Calculated properties

[DFT-r2SCAN] LuSn₂NbO₆ [R3̄, no. 148]: volume = 14.1 Å³ per atom
[r2SCAN+rVV10] Ca₃SbP [Pm3̄m, no. 221]: volume = 30.7 Å³ per atom
[DFT-r2SCAN] NbN [Pm3̄m, no. 221]: volume = 12.7 Å³ per atom [lab value: NbN (Fm-3m): volume 10.52 Å³/atom (diffraction)]
[r2SCAN+U] Mg₂SiO₄ [Fddd, no. 70]: volume = 10.4 Å³ per atom [lab value: Mg2SiO4 (Pnma): volume 10.36 Å³/atom (295 K, diffraction)]
[r2SCAN+U] KV2F6 [P4/mmm]: volume = 14.3 Å³ per atom
[DFT-r2SCAN] Ca₂CuZn₂P₃ [P6₃/mmc, no. 194]: volume = 18.7 Å³ per atom [lab value: volume 19.04 Å³/atom (diffraction)]
[r2SCAN+U] Fe2UO6 [P42/mnm]: volume = 11.8 Å³ per atom
[r2SCAN+U] CaFeF₆ [C2, no. 5]: volume = 13.8 Å³ per atom
[DFT-r2SCAN] Sr2SiO4 [I4/mmm]: volume = 12.0 Å³ per atom
[r2SCAN+rVV10] BiMnO₂Br [P4mm, no. 99]: volume = 19.5 Å³ per atom
[r2SCAN+rVV10] SrPtSc₂S₆ [P1̄, no. 2]: volume = 24.1 Å³ per atom
[r2SCAN+U] ZnFeBTe₄O₁₂ [I2₁2₁2₁, no. 24]: volume = 15.4 Å³ per atom
[DFT-r2SCAN] EuTiO₃(OH) [C2/m, no. 12]: volume = 12.1 Å³ per atom
[r2SCAN+U] FePO₄ [Pc, no. 7]: volume = 16.1 Å³ per atom [lab value: FePO4 (P3121): volume 13.94 Å³/atom (diffraction)]
[DFT-PBE] Li₃CuMn₂S₄ [I4̄2m, no. 121]: volume = 18.2 Å³ per atom
[DFT-r2SCAN] CsBaAlF₆ [R3̄m, no. 166]: volume = 16.2 Å³ per atom
[r2SCAN+rVV10] Tl₃WO₃F₃ [P2₁, no. 4]: volume = 17.8 Å³ per atom
[DFT-r2SCAN] Mn₅GeO₈ [Imm2, no. 44]: volume = 11.1 Å³ per atom
[r2SCAN+U] NiGaF₆ [P1̄, no. 2]: volume = 11.1 Å³ per atom
[DFT-HSE06] antiperovskite Sr₃SbN: volume = 27.8 Å³ per atom
[r2SCAN+U] Hg₂Ni₂OF₆ [Fd3̄m, no. 227]: volume = 12.7 Å³ per atom [lab value: volume 12.51 Å³/atom (diffraction)]
[DFT-r2SCAN] Y2Cu2SeS3 [P-1]: volume = 19.2 Å³ per atom
[r2SCAN+rVV10] Hg2TaF6 [P-1], no spin: volume = 16.8 Å³ per atom
[DFT-r2SCAN] Na₂PdH₂ [I4/mmm, no. 139]: volume = 13.9 Å³ per atom